Calculated properties

At the HSE06 hybrid DFT level, Mg4Nb2O9 [P-3c1] shows a calculated smallest direct gap of 5.27 eV and a calculated Eg (with SOC) of 5.25 eV.
According to HSE06+D3, Sb₄As₂S₃ [P3̄m1] has a calculated smallest direct gap of 0.51 eV, a calculated Eg (with SOC) of 0.18 eV, a crystal density of 5.89 g cm⁻³ and an energy relative to competing phases of 117 meV per atom.
According to HSE06 hybrid DFT, Y2O2(SeO3) [P21/c] has a calculated smallest direct gap of 5.80 eV and a calculated Eg (with SOC) of 5.78 eV.
According to r2SCAN meta-GGA, CsCu₃S₂ [P3̄m1] has a calculated smallest direct gap of 1.95 eV.
According to HSE06 hybrid DFT, Ag₂SnTe₂S [Cmc2₁] has a calculated smallest direct gap of 0.66 eV.
According to HSE06 hybrid DFT, Cu₂Ga₂TeS₃ [C2] has a calculated smallest direct gap of 1.77 eV and a calculated Eg (with SOC) of 1.73 eV.
At the HSE06 hybrid DFT level, ZnSnSbP [I2₁2₁2₁] shows a calculated smallest direct gap of 0.51 eV.
According to HSE06 hybrid DFT, La₄PtSi₅O₁₈ [P1] has a calculated smallest direct gap of 2.63 eV.
According to HSE06 hybrid DFT, NaNdFeWO₆ [P2₁] (remark: 4f levels left out) has a calculated smallest direct gap of 2.44 eV.
At the HSE06 hybrid DFT level, Al₄Si₂O₈(OH)F₃ [Pc] shows a calculated smallest direct gap of 7.86 eV.
At the HSE06 hybrid DFT level, Er₃Cu₃Sb₄ [I4̄3d] (remark: 4f levels left out) shows a calculated smallest direct gap of 0.73 eV.
At the HSE06 hybrid DFT level, K₂NiP₂ [Cmcm] shows a calculated smallest direct gap of 1.87 eV.
According to HSE06 hybrid DFT, praseodymium stannate pyrochlore (remark: 4f levels left out) has a calculated smallest direct gap of 4.45 eV and a calculated Eg (with SOC) of 4.44 eV.
At the HSE06 hybrid DFT level, MgHgZn2Se4 [I-4] shows a calculated smallest direct gap of 1.87 eV.
According to HSE06 hybrid DFT, Ag2HgSiSe4 [I-4] has a calculated smallest direct gap of 1.38 eV.
At the HSE06 hybrid DFT level, Zn₃In₂Se₆ [R3] shows a calculated smallest direct gap of 1.87 eV, a calculated Eg (with SOC) of 1.77 eV, a crystal density of 5.21 g cm⁻³ and an energy relative to competing phases of 17 meV per atom.
At the HSE06 hybrid DFT level, CaIn₂GeN₄ [I4̄2m] shows a calculated smallest direct gap of 1.85 eV and a calculated Eg (with SOC) of 1.80 eV.
At the HSE06 hybrid DFT level, C6H10O2N2·H2O [P-1] shows a calculated smallest direct gap of 6.19 eV.
According to HSE06+D3, Na₂SrSnSe₄ [I4̄2m] has a calculated smallest direct gap of 2.99 eV, a calculated Eg (with SOC) of 2.85 eV, a crystal density of 4.36 g cm⁻³ and an energy relative to competing phases of 58 meV per atom.
At the r2SCAN+rVV10 level, Ba₂CaP₂ [Ibam] shows a calculated smallest direct gap of 0.77 eV.
At the HSE06 hybrid DFT level, Zn₃WN₄ [Pmn2₁] shows a calculated smallest direct gap of 4.08 eV.
According to HSE06 hybrid DFT, PrTiSbO₆ [P312] (remark: 4f levels left out) has a calculated smallest direct gap of 4.89 eV and a calculated Eg (with SOC) of 4.69 eV.
According to r2SCANh, AuScS2 [R-3m] has a calculated smallest direct gap of 2.92 eV, a crystal density of 5.59 g cm⁻³ and an energy relative to competing phases of 21 meV per atom.
At the HSE06+D3 level, Na₂PtS₂ [Cmc2₁] shows a calculated smallest direct gap of 2.86 eV, a calculated Eg (with SOC) of 2.32 eV, a crystal density of 5.44 g cm⁻³ and an energy relative to competing phases of -30 meV per atom.
According to HSE06 hybrid DFT, BaSBr [P21/c] has a calculated smallest direct gap of 3.16 eV.
At the HSE06 hybrid DFT level, CaIrF₆ [R3̄] shows a calculated smallest direct gap of 2.20 eV.
At the HSE06 hybrid DFT level, Ba₂Mg₃F₁₀ [C2/m] shows a calculated smallest direct gap of 9.61 eV.
In the lab, CuSiO3 (dehydrated dioptase, R-3) shows a band gap of 3.52 eV (powder, 300 K, UV-VIS reflectance). According to r2SCAN meta-GGA, copper metasilicate (CuSiO₃) [Pmma] has a calculated smallest direct gap of 2.19 eV.
According to HSE06 hybrid DFT, chalcopyrite BeSiAs₂ has a calculated smallest direct gap of 1.66 eV and a calculated Eg (with SOC) of 1.55 eV.
In the lab, Ca2Bi2O5 (P-1) shows a density of 6.468 g/cm³ (from XRD lattice parameters). According to HSE06 hybrid DFT, Ca₂Bi₂O₅ [P1̄] has a calculated smallest direct gap of 3.94 eV, a crystal density of 6.32 g cm⁻³ and an energy relative to competing phases of 7 meV per atom.
At the HSE06 hybrid DFT level, MgZnTe2 [P3m1] shows a calculated smallest direct gap of 2.21 eV, a calculated Eg (with SOC) of 1.91 eV, a crystal density of 4.56 g cm⁻³ and an energy relative to competing phases of 21 meV per atom.
According to HSE06 hybrid DFT, Sr₆HoSc(BO₃)₆ [R3̄] (remark: 4f levels left out) has a calculated smallest direct gap of 6.63 eV.